Simulation summary

Within DFT (PBE), the point defect Al_Zn (site 2 of 8) in ordered ZnS₀.₈₇₅Se₀.₁₂₅ (Pm) (6.25% Al substitution) is found to have a lattice constant a of 6.737 Å, a lattice constant b of 3.892 Å, a lattice constant c of 12.71 Å, a mean distance from the doped site to its 4 nearest neighbours of 2.317 Å and a change in volume per atom of 1.425 %. Within DFT (PBEsol), CsMgF₃ (Pm3̄m) is found to have a lattice constant a of 4.176 Å, a density of 4.883 g/cm³, a mean distance to the nearest neighbour of 2.261 Å and a mean distance from Mg to its 6 nearest neighbours of 2.088 Å. The point defect P_Ge in ordered Si₁.₅Ge₀.₅C (P2₁) (1 out of 4) was studied in DFT (r2SCAN), where its lattice constant a equals 3.265 Å, its lattice constant b equals 5.501 Å, its lattice constant c equals 8.881 Å, its mean distance from the doped site to its 4 nearest neighbours equals 2.270 Å and its change in volume per atom equals -1.527 %. Within DFT (PBEsol), a freestanding sheet of PbSe is found to have a lattice constant a of 4.332 Å, a mean distance to the nearest neighbour of 2.780 Å, a height between the outermost atoms of 2.800 Å and a mean distance from Se to its 5 nearest neighbours of 3.007 Å. The point defect Sb_Sn (site 1 of 2) in BeCdSn₂P₄ (I4̄) (1 out of 8) was studied in DFT (r2SCAN), where its lattice constant a equals 5.663 Å, its lattice constant c equals 11.33 Å, its mean distance from the doped site to its 4 nearest neighbours equals 2.561 Å and its change in volume per atom equals 0.754 %. Within DFT (r2SCAN), the point defect Fe_Ga in GaAlPAs (R3m) (1 out of 7) is found to have a lattice constant a of 3.931 Å, a lattice constant c of 19.30 Å, a mean distance from the doped site to its 4 nearest neighbours of 2.392 Å and a change in volume per atom of -0.128 %. The point defect Be_Ga (site 3 of 3) in InGa₃As₂Sb₂ (P3m1) (+1.6% biaxial strain in the (0001) plane, 1/12 doping) was studied in DFT (PBE), where its lattice constant a equals 4.360 Å, its lattice constant c equals 14.07 Å, its mean distance from the doped site to its 4 nearest neighbours equals 2.483 Å and its change in volume per atom equals -0.495 %. Within PBE+D3(BJ), P substituting for S (next to 3 Hf) in HfZrS4 (P-3m1) (under +1.5% of biaxial strain in the (0001) plane, 1 in 16) is found to have a lattice constant a of 3.670 Å, a lattice constant c of 11.24 Å, a mean distance from the doped site to its 3 nearest neighbours of 2.575 Å and a change in volume per atom of -1.354 %. Within DFT (PBEsol), the point defect Sb_Se (13-fold site) in La₄Se₃O₄ (Amm2) (1 out of 9) is found to have a lattice constant a of 8.389 Å, a lattice constant b of 4.109 Å, a lattice constant c of 13.17 Å, a mean distance from the doped site to its 13 nearest neighbours of 3.336 Å and a change in volume per atom of 1.120 %. ZrAs₂ (Pnma) was studied in DFT (PBE), where its lattice constant a equals 6.853 Å, its lattice constant b equals 3.719 Å, its lattice constant c equals 9.126 Å, its density equals 6.884 g/cm³, its mean distance to the nearest neighbour equals 2.742 Å and its shortest distance between two atoms equals 2.602 Å. Experimentally, it has a = 6.801, b = 3.688, c = 9.033 Å (orthorhombic PbCl2-type, Pnma setting, quoted from earlier crystallographic work, on the paper's own axes). TaW₃S₆Te₂ (P3m1) was studied in PBE+D3(BJ), where its lattice constant a equals 3.231 Å and its lattice constant c equals 25.29 Å. The point defect Zn_Li in elpasolite Na₂LiAlH₆ (1 out of 4) was studied in DFT (r2SCAN), where its lattice constant a equals 7.330 Å and its mean distance from the doped site to its 6 nearest neighbours equals 1.888 Å. Within DFT (PBEsol), ZnN₂O₆ (Pa3̄) is found to have a lattice constant a of 7.494 Å. Within PBE+D3(BJ), Bi substituting for Sn in SnMoS4 (P-6m2) (under -2% of biaxial strain in the (0001) plane, 1 in 4) is found to have a lattice constant a of 3.300 Å, a lattice constant c of 12.11 Å, a mean distance from the doped site to its 6 nearest neighbours of 2.649 Å and a change in volume per atom of 1.240 %. ordered Ga₀.₅Al₀.₅ (C2/m) was studied in DFT (PBEsol), where its lattice constant a equals 9.694 Å, its lattice constant b equals 2.939 Å, its lattice constant c equals 4.858 Å, its density equals 4.739 g/cm³, its mean distance to the nearest neighbour equals 2.832 Å and its β of the conventional cell equals 101.7 °. Within DFT (PBE), the point defect O_N in MoN (P6₃/mmc) (6.25% O substitution) is found to have a lattice constant a of 2.862 Å, a lattice constant c of 11.44 Å, a mean distance from the doped site to its 6 nearest neighbours of 2.241 Å and a change in volume per atom of 0.420 %.